Er5Ni2In (I4/mcm): theory against experiment

### Lattice constant c
| source | value | notes |
|---|---|---|
| experiment | 13.233 Å | polycrystal, powder XRD |
| DFT-PBE | 13.28 Å | calculated |

### Lattice constant a
| source | value | notes |
|---|---|---|
| experiment | 7.546 Å | polycrystal, powder XRD |
| DFT-PBE | 7.602 Å | calculated |